tetragonal magnesium gadolinium germanide MgGd₂Ge₂ (P4/mbm), +1% equibiaxial strain in (100) | PBEsol | lattice constant c 4.266 Å | density 7.144 g/cm³ | mean distance to the nearest neighbour 2.765 Å | shortest distance from Gd to its first shell of neighbours 2.963 Å | longest distance from Gd to its first shell of neighbours 3.810 Å | strain normal to the (100) plane -0.728 %; vs observed: unstrained MgGd2Ge2 (P4/mbm): a = 7.29, c = 4.28 Å (X-ray diffraction)
Cu3Zn3OS5 (P3m1), at 1 GPa | LDA | volume 16 Å³/atom
rhombohedral zinc tin nitride (R3̄m) | PBEsol | volume 11 Å³/atom
tetragonal thallium tetrafluoroaluminate (I4/mcm), +1.5% biaxial strain in (110), no Poisson relaxation | PBEsol | mean distance to the nearest neighbour 1.994 Å | shortest distance from F to its first shell of neighbours 1.792 Å | longest distance from F to its first shell of neighbours 1.851 Å
hexagonal tricopper arsenide (P6₃/mmc) | PBEsol (remark: doubtful) | density of states within about 0.2 eV of the Fermi level 0.123 states/eV per atom
cubic Ba₂ZnSeO₆ (Fm3̄m) | PBE | formation energy -1.7 eV/atom
monoclinic ordered Hf₀.₅Zr₀.₅O₂ (Pc) | HSE06@PBE | theoretical band gap 6.0 eV
CdZnSi2O6 (R3) | SevenNet-l3i5 (machine-learned potential) | bulk modulus 117 GPa
rhombohedral strontium germanate (R32), pressure: 5 GPa | PBE | mean electron effective mass 0.36 m_e
trigonal ordered Cd₀.₇₅Zn₀.₂₅S (P3m1) | r2SCAN | volume 24 Å³/atom
monoclinic ordered AlW₀.₅Mo₀.₅ (C2/m), +2% equibiaxial strain in (001) | PBEsol | volume 15 Å³/atom
tetragonal ordered ZnS₀.₅Se₀.₅ (P4̄m2) | r2SCAN | energy relative to the P3m1 structure -3.95 meV/atom
tetragonal lanthanum ruthenium germanide LaRu₂Ge₂ (I4/mmm), -1% equibiaxial strain in (110) | PBE | volume 19 Å³/atom
PtNi2Fe3 (P3m1) | EAM (force field) | shear modulus (Hill average) 64.47 GPa | Young's modulus (Hill average) 174.0 GPa | elastic constant C11 323.1 GPa | elastic constant C12 144.3 GPa | elastic constant C13 111.3 GPa | elastic constant C33 349.6 GPa
tetragonal distrontium iridium tetroxide (I4/mmm) | PBEsol (remark: doubtful: it includes the strain energy of another functional's geometry) | formation energy -2.0 eV/atom
monoclinic WGeSi (Cm) | revTPSS (remark: doubtful: it includes the strain energy of another functional's geometry) | formation energy -0.3 eV/atom
trigonal Sc₂Ge₂Te₅ (P3̄m1) | rev-vdW-DF2 | lattice constant a 4.169 Å | lattice constant c 17.06 Å | density 5.647 g/cm³ | mean distance to the nearest neighbour 2.915 Å | shortest distance from Sc to its first shell of neighbours 2.843 Å | longest distance from Sc to its first shell of neighbours 3.065 Å
orthorhombic CSi₅ (Imm2) | PET-OMAD-S (machine-learned potential) | formation energy 0.1 eV/atom
TaWMo2 (P2/m), -2% biaxial strain in the (001) plane | PBE | volume 16 Å³/atom
monoclinic yttrium tantalum niobium oxide Y₂TaNbO₈ (P2) | LDA | hole mass (harmonic mean over directions) 1.753 m_e
gamma-TiCu | LDA | density of states within about 0.2 eV of the Fermi level 0.573 states/eV per atom | mean Fermi velocity 4.176 10⁵ m/s
tetragonal ordered GaP₀.₅As₀.₅ (P4̄m2) | PBEsol | lattice constant a 3.926 Å | lattice constant c 11.08 Å | density 4.774 g/cm³ | mean distance to the nearest neighbour 2.395 Å
rhombohedral potassium lithium bismuth oxide KLiBi₂O₆ (R3m), in the unit cell of KLiNb₂O₆ | LDA | density of states within about 0.2 eV of the Fermi level 1.019 states/eV per atom
monoclinic Sn₂GeSi₃N₈ (Pm) | PET-OMAD-S (machine-learned potential) | lowest optical phonon at the zone centre (negative if imaginary) 82.99 cm⁻¹